When Al5Cu2Ni3 [P4/mmm, No. 123] is calculated with PBE, the unit-cell edge length a is 2.906 Å, the c lattice constant is 14.88 Å, the calculated density is 5.789 g/cm³, the average nearest-neighbor distance ⟨dNN⟩ is 2.516 Å and the separation of the closest pair of atoms is 2.489 Å. We ran PBEsol on HgCd2MgTe4 [Cm, No. 8] and found that its unit-cell edge length a is 17.00 Å, its b is 4.595 Å, its c lattice constant is 7.920 Å and its β angle of the conventional unit cell is 117.8 degrees. When AlCuRu [F-43m, No. 216] is calculated with PBE, the unit-cell edge length a is 5.681 Å. We ran PBE on SnGe3 [Pmn21, No. 31] and found that its unit-cell edge length a is 4.213 Å, its b is 6.959 Å, its c lattice constant is 7.311 Å, its calculated density is 5.216 g/cm³, its average nearest-neighbor distance ⟨dNN⟩ is 2.536 Å and its closest contact distance among atoms other than hydrogen is 2.491 Å. Experimentally, MnNaP (P4/nmm) has a = 4.086, c = 6.884 Å (neutron powder diffraction) and a density of 3.13 g/cm³ (Cu2Sb type, measured density). We ran PBE on MnNaP [P4/nmm, No. 129] and found that its unit-cell edge length a is 3.755 Å, its c lattice constant is 7.081 Å, its calculated density is 3.622 g/cm³, its average nearest-neighbor distance ⟨dNN⟩ is 2.502 Å and its separation of the closest pair of atoms is 2.299 Å. Experimentally, BaGa4Se7 (Pc) has a = 7.625, b = 6.511, c = 14.702 Å (X-ray diffraction, on the paper's own axes). We ran PBEsol on BGSe (BaGa4Se7) [Pc, No. 7] and found that its unit-cell edge length a is 7.643 Å, its b is 6.522 Å, its c lattice constant is 14.70 Å and its β angle of the conventional unit cell is 121.1 degrees. We ran PBEsol on ScBaO2I [Cmcm, No. 63] and found that its unit-cell edge length a is 6.043 Å, its b is 13.73 Å, its c lattice constant is 5.654 Å, its calculated density is 4.831 g/cm³, its average nearest-neighbor distance ⟨dNN⟩ is 2.450 Å and its separation of the closest pair of atoms is 2.022 Å. In the lab, IrSi (Pnma) shows a density of 13.1 g/cm³. When iridium monosilicide (IrSi) [P213, No. 198] is calculated with PBEsol, the unit-cell edge length a is 4.729 Å, the calculated density is 13.84 g/cm³, the average nearest-neighbor distance ⟨dNN⟩ is 2.468 Å and the separation of the closest pair of atoms is 2.468 Å. When NaLiTa2O6 [R3] is calculated with PBEsol, the unit-cell edge length a is 5.345 Å, the c lattice constant is 13.74 Å, the calculated density is 7.150 g/cm³, the average nearest-neighbor distance ⟨dNN⟩ is 1.992 Å and the mean nearest-neighbour (NN) distance of tantalum for a coordination number of 6 is 1.988 Å. When C2Si [P3m1] is calculated with r2SCAN, the unit-cell edge length a is 2.930 Å and the c lattice constant is 7.176 Å. When a Cd_Mg center (11-fold site) in AuMg3 [P63/mmc, No. 194] (-0.8% biaxial strain in the (0001) plane, 1/24 doping) is calculated with PBE, the unit-cell edge length a is 4.669 Å, the c lattice constant is 8.587 Å, the average distance from the dopant site to its 11 nearest neighbors is 2.970 Å and the relative change in mean atomic volume is 0.140 %. When O substituting for N (site 2 of 2) in delta-MoN [P63mc] (1 in 16) is calculated with PBEsol, the unit-cell edge length a is 5.677 Å, the c lattice constant is 5.651 Å, the average distance from the dopant site to its 6 nearest neighbors is 2.225 Å and the relative change in mean atomic volume is 0.199 %.